{"compound": "Ba2I3Br", "space_group": "P-3m1", "method": "GLLB-SC", "conduction-band effective mass [m0]": 0.40}
{"compound": "1T-moly disulfide", "experiment": "MoS2 (R3m): volume 17.68 Å³/atom (diffraction)", "method": "HSE06+D3(BJ)", "volume per atom [Å³/atom]": 16.4}
{"compound": "V6OsCo", "space_group": "Pm-3", "method": "SevenNet-l3i5 (machine-learned potential)", "formation energy from the elements [eV per atom]": -0.26}
{"compound": "IrCuAl", "space_group": "Imma", "method": "r2SCAN", "mass per unit volume [g/cm^3]": 12.14, "nearest-neighbor distance averaged over all atoms [angstrom]": 2.462, "a-axis lattice constant [angstrom]": 4.612, "b-axis length [angstrom]": 5.075, "c-axis lattice parameter [angstrom]": 6.609, "mean Ir-site bond distance (CN = 16) [angstrom]": 2.840}
{"compound": "SnSi3O8", "space_group": "Immm", "system": "-2.25% uniaxial strain along [100], other dimensions held", "method": "HSE06@PBE", "calculated Eg (direct) [eV]": 6.139}
{"compound": "Ga4AlBAs6", "space_group": "No. 156", "method": "r²SCAN0", "calculated Eg (direct) [eV]": 1.529}
{"compound": "PbHOBr", "space_group": "P63mc", "method": "optB88-vdW", "volume per atom [Å³/atom]": 20.7}
{"compound": "Ta2WMoCo8", "space_group": "No. 156", "method": "r2SCAN", "isotropic aggregate VS [km s⁻¹]": 2.576, "Debye temperature from elastic constants [K]": 370.0}
{"compound": "L12 Ag3In", "method": "r2SCAN", "electronic density of states near the Fermi level (within about 0.2 eV) [states/eV per atom]": 0.290, "average Fermi velocity [10⁵ m/s]": 12.69}
{"compound": "inverse perovskite Ca3SnO", "system": "uniaxial strain ∥ [111]: +1.5%", "experiment": "unstrained Ca3SnO (Pm-3m): a = 4.827 Å (single crystal, 295 K, single-crystal X-ray diffraction)", "method": "HSE06", "a-axis lattice constant [angstrom]": 4.850, "mass per unit volume [g/cm^3]": 3.712, "nearest-neighbor distance averaged over all atoms [angstrom]": 2.622, "minimum first-shell distance around Sn [angstrom]": 3.409, "longest Sn bond length in the first coordination shell [angstrom]": 3.449, "average strain perpendicular to the loading direction [%]": -0.221}
{"compound": "HfFe2", "space_group": "Fd-3m", "method": "PET-OMat-S (machine-learned potential)", "formation energy from the elements [eV per atom]": -0.32}
{"compound": "Co2Pt2Cu3", "space_group": "I4mm", "method": "r²SCAN+rVV10", "electronic density of states near the Fermi level (within about 0.2 eV) [states/eV per atom]": 0.535, "spin polarization near the Fermi level [%]": -42.72, "largest on-site spin moment [μB]": 2.181}
{"compound": "RuNiGe2Si2", "space_group": "R-3m", "method": "PBEsol", "volume per atom [Å³/atom]": 14.9}
{"compound": "Cu2AlBSe4", "space_group": "No. 82", "method": "r²SCAN0", "calculated Eg (direct) [eV]": 3.544}
{"compound": "Ni5Ge", "space_group": "No. 12", "system": "under biaxial strain of +1% in the (100) plane", "method": "PET-OMat-S (machine-learned potential)", "volume per atom [Å³/atom]": 11.3}
{"compound": "O3-NaTiO2", "space_group": "R-3m", "method": "CHGNet 0.3.0 (machine-learned potential)", "volume per atom [Å³/atom]": 10.8}